DFT results

Sc₄ZrZn (#123), Ag_Zn defect, substitution level 1/4; HSE06 hybrid DFT; density of states within about 0.4 eV of the Fermi level 0.873 states/eV per atom
α-MgCl₂ (#166), nanosheet, 1L nanosheet; PBEsol+D3; ionization energy 8.2 eV
La₂GeMoO₈ (#82), V_Mo (q = 0) defect, 48-atom supercell, elemental reference states; AM05 (remark: doubtful: it includes the strain energy of another functional's geometry); formation energy 17.1 eV
A-type La₂O₃, vanadium on the La site, substitution level 1/18; r2SCAN meta-GGA; substitution energy 3.6 eV
Sc5Bi4Se (I4/mmm), (110) surface, 11.7 Å film; vdW-DF2; work function 3.9 eV
Pd₂NiSn₄ (#166), (112̄0) slab, thickness t = 10.5 Å; DFT-LDA; work function 4.6 eV
Ba₂Ta₂O₇ (#12), (110) slab, thickness t = 12.4 Å; DFT (PBEsol); electron affinity 2.2 eV
ZrCuSiP (#129), (100) slab, thickness t = 7.1 Å; DFT (PBEsol); density of states within about 0.2 eV of the Fermi level 0.508 states/eV per atom
Sn₅Si₆Ge (#1); DFT-LDA (remark: doubtful: it includes the strain energy of another functional's geometry); energy of mixing from SiGe and SnSi in the P21 structure 4.416 meV/atom
Ca₂ZrO₄ (#55), (100) slab, thickness t = 5.7 Å; HISS (remark: doubtful: it includes the strain energy of another functional's geometry); surface energy 1.6 J/m²
Pt₃B (#17), Ga_B defect, substitution level 1/8; SevenNet-0 (machine-learned potential); substitution energy -0.1 eV
LaPt4CuAlGa (P2/m); r2SCAN meta-GGA; density of states within about 0.4 eV of the Fermi level 0.394 states/eV per atom; energy of mixing from LaPt4CuAl2 and LaPt4CuGa2 in the R-3m structure -0.973 meV/atom
Hf₂PSe₂ (#166), nanosheet, 2 ML; r2SCAN+D3(BJ); mean distance to the nearest neighbour 2.631 Å; height between the outermost atoms 15.42 Å; mean spacing of the layers 9.228 Å
trigonal Fe₃B₇O₁₃Cl boracite, V_B (q = 0) defect (site 2 of 3), 48 atoms/cell; DFT-LDA; calculated widest gap near the Fermi level 0.556 eV; calculated gap between filled and empty levels 0.000 eV
Cs₂GeSeTe (#11); SevenNet-0 (machine-learned potential); volume 46 Å³ per atom
LaYPdCu (#216), (110) slab, thickness t = 5.0 Å; r2SCAN meta-GGA; density of states within about 0.2 eV of the Fermi level 0.906 states/eV per atom
Ir₃Si (#140); optB86b-vdW; density of states within about 0.4 eV of the Fermi level 0.601 states/eV per atom
Ni₃CuSn₃ (#8), (010) slab, thickness t = 4.0 Å; MACE-MPA-0 (machine-learned potential); surface energy 0.9 J/m²
YAuIn (#189), (101̄0) slab, thickness t = 13.2 Å; MVS; density of states within about 0.2 eV of the Fermi level 0.606 states/eV per atom
Sr₂IrNiO₆ (#87); r2SCAN meta-GGA (remark: doubtful); magnetic moment 0.5 μB per atom
orthorhombic AgGaS₂; r2SCAN meta-GGA; calculated smallest direct gap 1.710 eV; vs experiment: AgGaS2 (Pna21): band gap 2.7 eV (nanostructure, 295 K, optical absorption)
ordered Ga₀.₅Al₀.₅Se, Bi_Se defect (next to 3 Ga) in a sheet, x_Bi = 12.5%; r2SCAN meta-GGA; height between the outermost atoms 5.344 Å; mean distance from the doped site to its 3 nearest neighbours 2.756 Å; change in area per atom 0.240 %
La₂Rh₃Co₂B₄ (#69); MVS; density of states within about 0.4 eV of the Fermi level 0.399 states/eV per atom
Y₈SiAs₄S₃ (#166), Sb_As defect (site 1 of 2), substitution level 1/8; r2SCAN+D3(BJ); density of states within about 0.4 eV of the Fermi level 0.226 states/eV per atom